Computed values

We ran HSE06 on rhombohedral ordered Cd0.8Hg0.2S in R3m and found that its computed smallest direct gap is 1.520 eV.

In the lab, InSe (R3m) shows a smallest direct gap of 1.35 eV (rhombohedral). We ran HSE06+D3(BJ) on γ-indium monoselenide in R3m and found that its computed smallest direct gap is 1.150 eV.

When AuAgCl6 in R-3 (-1% biaxial strain in the (0001) plane) is calculated with HSE06, the computed smallest direct gap is 1.592 eV.

When CuC2N3 in Cmcm is calculated with RS-DDH, the computed smallest direct gap is 4.053 eV.

When orthorhombic SrLuAuS3 in Cmcm is calculated with r2SCAN, the computed smallest direct gap is 2.112 eV.

Experimentally, unstrained Sn3N4 (Fd-3m) has a band gap of 1.6 eV (powder, soft X-ray absorption and emission spectroscopy). We ran HSE06 on Sn3N4 in Pnma (on the lattice of Zr3N4) and found that its computed smallest direct gap is 1.428 eV.

We ran DD-RSH-CAM on rhombohedral K7TaO6 in R3 and found that its computed smallest direct gap is 5.354 eV.

When monoclinic ordered Sc0.6Al0.4N in C2/m is calculated with PBEsol, the computed smallest direct gap is 1.443 eV.

We ran PBEsol on tetragonal Ag2NaNbSe4 in I-42m (at the lattice parameters of K2NaNbSe4) and found that its computed smallest direct gap is 0.666 eV.

When tetragonal AlPS4 (aluminum thiophosphate) in I-4 (-3% (001) biaxial strain, out-of-plane dimension fixed) is calculated with LDA, the computed smallest direct gap is 2.438 eV.

Experimentally, Bi2S3 (Pnma) has a smallest direct gap of 1.7 eV (electrodeposited film). When Bi2S3 in P21/m (on the lattice of Bi2Se3) is calculated with CAM-B3LYP, the computed smallest direct gap is 4.424 eV.

In experiments on InTe (tetragonal TlSe-type, I4/mcm), the band gap is 0.4 eV (77 K, scanning tunnelling spectroscopy). When rhombohedral InTe (indium monotelluride) in R-3m is calculated with optB88-vdW, the computed smallest direct gap is 0.171 eV.

When Ruddlesden-Popper Sr2TiO4 in I4/mmm is calculated with HSE06, the computed smallest direct gap is 3.695 eV.

We ran HSE06 on orthorhombic Cs2AgAs in Cmcm (+4.5% (001) biaxial strain, out-of-plane dimension fixed) and found that its computed smallest direct gap is 1.451 eV.

In experiments on unstrained LaScO3 (Pnma), the band gap is 6.0 eV (onset of optical conductivity). We ran HSE06 on perovskite lanthanum scandate (biaxially strained by -0.8% in the (001) plane) and found that its computed smallest direct gap is 5.837 eV, its energy relative to the unstrained cell is 1.505 meV/atom and its mean in-plane stress, positive in tension is -2.293 GPa.

When trigonal GaGeIO6 in P312 is calculated with GW (G0W0 from r²SCAN), the computed smallest direct gap is 2.983 eV.

As measured, unstrained Mg3V2O8 (Cmce) has an optical gap of 3.85 eV (fundamental absorption boundary, optical absorption). We ran DSH on orthorhombic Mg3V2O8 (magnesium orthovanadate) in Cmce (+1.5% (100) biaxial strain, out-of-plane dimension fixed) and found that its computed smallest direct gap is 6.775 eV.

When tetragonal Ca2HfS4 in I4/mmm is calculated with HSE06, the computed smallest direct gap is 1.106 eV.

We ran HSE06 on rhombohedral CdIn2PbCl6 in R3 and found that its computed smallest direct gap is 3.678 eV.

Experiment gives Mg3NSb (Pm-3m) a smallest direct gap of 1.3 eV (film, 295 K, optical absorption onset). We ran TASK on cubic antiperovskite Mg3NSb (at the lattice parameters of Mg3NBi) and found that its computed smallest direct gap is 2.192 eV.

When tetragonal In3Ga2Al2As7 in I-4m2 is calculated with HSE06, the computed smallest direct gap is 1.114 eV.

When monoclinic ordered Mg0.25Cd0.5Hg0.25S in Pm is calculated with r2SCAN, the computed smallest direct gap is 1.506 eV.

We ran HSE06 on orthorhombic Ca4NSbTe in Cmcm and found that its computed smallest direct gap is 1.777 eV.

We ran WC on trigonal Ca2SrO3 in P-3m1 and found that its computed smallest direct gap is 3.800 eV.

When trigonal ordered Mg0.5Zn0.5S0.75Te0.25 in P3m1 (pressurized to 6 GPa) is calculated with r²SCAN0, the computed smallest direct gap is 2.152 eV.

When trigonal TlBiCl6 in P312 is calculated with MN12-SX, the computed smallest direct gap is 3.435 eV.

We ran HSE06 on tetragonal ordered Zn2BiI0.5Br0.5 in I-4 and found that its computed smallest direct gap is 0.818 eV.

As measured, unstrained In0.8Ga0.2P (alloy, F-43m) has a band gap of 1.54 eV (single crystal, 300 K, direct, absorption). We ran TM on rhombohedral ordered In0.8Ga0.2P in R3m (at the lattice parameters of In4GaAs5) and found that its computed smallest direct gap is 0.317 eV.

When tetragonal Al2CO (aluminum monoxycarbide) in I-42d is calculated with PBEsol, the computed smallest direct gap is 2.168 eV.

We ran r2SCAN on trigonal MoBr6 in P-31m (pressurized to 4.5 GPa) (remark: doubtful: the gap is so narrow that the bands may be crossed or inverted) and found that its computed smallest direct gap is 0.120 eV.

When orthorhombic ThTeF2 in Pmmn ([001] axis strained uniaxially by -2.4%) is calculated with HSE06, the computed smallest direct gap is 2.169 eV, the energy relative to the unstrained cell is 2.989 meV/atom and the uniaxial stress, positive in tension is -2.062 GPa.

We ran HSE06 on MgCd2Te3 in Cmc21 (-2.25% uniaxial strain along [001]) and found that its computed smallest direct gap is 2.144 eV.